First-principles data

We ran r2SCAN on the (130) face of La₂Ni₂In (space group No. 65) (nonmagnetic calculation) and found that its surface energy is 1.04 J/m².
When the (001) face of Ba₃IrC (space group No. 47) is calculated with r²SCAN+rVV10, the surface energy is 0.38 J/m².
When interstitial hydrogen (Hᵢ) in TiMo₂B₄ (space group No. 71) is calculated with r2SCAN, the binding energy of one added H atom is -1.34 eV, the volume that one added H atom takes up is 2.7 Å³ and the change of the cell's net moment with one H atom added is 0.00 μB.
When the (001) face of LaNiSi (space group No. 129) (nonmagnetic calculation) is calculated with r²SCAN+rVV10, the work function is 2.41 eV.
When the (0001) face of Rb₃B₂C₆ (space group No. 166) (differently terminated) is calculated with r²SCAN+rVV10, the work function is 1.91 eV.
We ran PBEsol on HfSi₃ (space group No. 63) and found that its volume is 15.8 Å³ per atom.
When the (112̄1) face of NiRhGe (space group No. 189) is calculated with RPBE, the adsorption energy of C by RPBE is 2.03 eV.
When Re₃B (space group No. 12) is calculated with PBEsol, the volume is 12.2 Å³ per atom. When Re3B (Cmcm) is measured, the volume is 12.21 Å³/atom (diffraction).
We ran VASP (PBEsol) on GaP:Be ([Be] = 10^19.72 cm⁻³, growth temperature 750 °C, anion share 0) and found that its log10 of the holes per cm³ is 19.71, its log10 of the compensating charge per cm³ is 17.38 and its supersaturation is 0.0157 eV.
We ran r2SCAN on Li₃Ca₃Cu₂P₂ (space group No. 160) and found that its magnetic moment is 0.00 μB per atom.
We ran r2SCAN on BaHo₂PdO₅ (space group No. 127) and found that its shear modulus is 73 GPa and its Young's modulus is 189 GPa.
We ran r²SCAN+rVV10 on the (011̄2) face of La₂YRh₂ (space group No. 148) and found that its surface energy is 1.17 J/m².
When Cu₂TiF₆ (space group No. 162) is calculated with r²SCAN+rVV10, the density is 4.61 g/cm³, the energy above competing phases is 110 meV/atom and the cohesive energy is 4.61 eV/atom.
When LiNiN (space group No. 51) is calculated with r²SCAN+rVV10, the largest atomic moment is 0.55 μB, the magnetisation is 0.00 T, the size of the spin polarisation at Fermi level is 0.0 % and the lead of parallel spins over the best other order is -8.4 meV per magnetic atom.
We ran r²SCAN+rVV10 on BaSn₂IF₅ (space group No. 51) and found that its formation energy is -2.78 eV per atom.
When InAs at +1.7% strain is calculated with golden rule on k·p from HSE with spin-orbit coupling, exact exchange interpolated by composition, the radiative coefficient B is 0.398 10⁻¹⁰ cm³/s.
We ran r2SCAN on the (211) face of Ca₆GaAsO₂ (space group No. 225) and found that its surface energy is 0.90 J/m².
We ran r2SCAN on In₂Ti₄N₅ (space group No. 164) and found that its formation energy is -1.39 eV per atom.
When a +1.5%-strained surface of NC–Si–O–Si–H dimers is calculated with r²SCAN ΔSCF with a full core hole, the N 1s shift is -0.95 eV and the Si 2p shift of the left atom is 1.47 eV.
When the (0001) face of BaInGeH (space group No. 156) is calculated with r²SCAN+rVV10, the surface energy is 0.42 J/m².
We ran r2SCAN on Pa₂Ni₆Ir₂P (space group No. 38) and found that its density is 12.98 g/cm³, its energy above competing phases is -3 meV/atom, its cohesive energy is 5.93 eV/atom and its states at Fermi level is 0.79 per eV per atom.
We ran band alignment (HSE06, as a correction to r²SCAN+rVV10) on the (0001) surface of Pb2GeSiO6 (space group P-31c) (against: CdTe) and found that its barrier for electrons from CdTe by HSE06 is 2.70 eV, its barrier for holes from CdTe by HSE06 is -0.72 eV and its limiting barrier from CdTe by HSE06 is -0.72 eV.
We ran VASP (HSE06 single points, Freysoldt) on the 4-fold vacancy in HfO₂ (Δμ(O) = −2.1 eV) and found that its relaxation energy of the first electron is 1.39 eV and its binding energy is 0.000 eV.
We ran our DFT code (PBE-D3) on Zn2(acetylenedicarboxylate)(fumarate)(dabco) and found that its binding of CF4 is 20.2 kJ/mol, its binding of NF3 is 17.5 kJ/mol, its largest sphere that fits is 6.76 Å and its largest sphere that passes is 5.7 Å.